In experiments on unstrained CuGaO2 (R-3m), the volume is 11.32 Å³/atom (diffraction). Within PET-OMAD-S (machine-learned potential), delafossite CuGaO$_{2}$ (-1% biaxial strain parallel to (0001)) is found to have a V/N of 11 A^3/atom.

Within PET-OMat-S (machine-learned potential), MgGeN$_{2}$ (R$\bar{3}$m) (remark: without LO-TO splitting) is found to have a highest-frequency Γ mode without LO–TO splitting of 670 cm⁻¹.

Within GW (G₀W₀@PBEsol), InBN$_{2}$ (P$\bar{4}$m2) ((001)-plane biaxial strain: +1%, cell clamped out of plane) is found to have a computed minimum direct band gap of 1.582 eV.

In experiments on unstrained InP (zincblende, F-43m), the bulk modulus is 71.1 GPa (300 K, derived from measured elastic constants, ultrasonic wave velocity). Within DFT (PBEsol), zinc-blende InP (F$\bar{4}$3m) (-1.2% strain applied along the [111] axis) is found to have a B$_{0}$ of 68 GPa.